crystal & symmetry & case & functional & remark & result & expt. \\
\hline
GeSi$_{13}$ & R3m & - & PBEsol & - & formation energy per atom 0.0 eV/atom & - \\
C16 Zr$_2$Ni & I4/mcm & uniaxial [110] strain of +1.5% & v2-sregTM & - & mean density of states in a window of roughly ±0.2 eV centred on E$_F$ 1.030 states/eV per atom & - \\
K$_2$TlBiI$_4$Br$_2$ & P1 & - & r²SCAN & without LO-TO splitting & highest phonon wavenumber at q = 0 (without LO–TO splitting) 129 1/cm & - \\
NaSrSb & F-43m & on the lattice of NaSrAs & PBEsol & - & calculated lowest direct bandgap 1.566 eV & - \\
Al$_5$P$_3$As$_2$ & R3m & biaxially strained by +2.4% in the (0001) plane & WC & - & calculated E$_{gap}$ 1.3 eV & - \\
Sc2InYN4 & R-3m & - & PBEsol & - & bulk modulus B 191 GPa & - \\
rhombohedral elemental sulfur & - & at a pressure of 1 GPa & rVV10 & without LO-TO splitting & highest phonon wavenumber at q = 0 (without LO–TO splitting) 430 1/cm & S (R-3) at ambient pressure: highest zone-centre phonon 471 cm⁻¹ (183 K, Raman) \\
MgMn$_3$Se$_2$Te$_2$ & P3m1 & at a pressure of 8 GPa & BLYP+SOC & - & magnetic moment per atom 1.1 Bohr magnetons per atom & - \\
CuCd$_2$GaTe$_4$ & I$\bar{4}$ & - & HSE12s & - & calculated lowest direct bandgap 1.397 eV; hole conductivity effective mass (directional harmonic mean) 0.219 m0; Hill-averaged shear modulus G$_H$ 19.77 GPa; Hill-averaged Young's modulus 51.69 GPa; second-order elastic constant C$_{11}$ 62.35 GPa; second-order elastic constant C$_{12}$ 36.79 GPa & - \\
K2PdO2 & Immm & - & PBEsol & - & volumetric mass density 4.545 g/cm³; ⟨d$_{NN}$⟩ 2.321 Å; a 3.129 Å; b-axis lattice constant 5.981 Å; c-axis lattice parameter 8.457 Å; average distance from the O site to its 2 nearest neighbors 2.051 Å & density 4.436 g/cm³ (X-ray density, X-ray diffraction), a = 8.523, b = 6.089, c = 3.119 Å (X-ray diffraction, on the paper's own axes) \\
RbSrAs & P4/nmm & - & WC & - & wavenumber of the lowest-lying optical phonon at the Brillouin zone centre (negative if imaginary) 26.08 1/cm & - \\
NiAs-type ScTe & P63/mmc & -1% biaxial strain in the (11-20) plane & r²SCAN & without LO-TO splitting & highest phonon wavenumber at q = 0 (without LO–TO splitting) 219 1/cm & - \\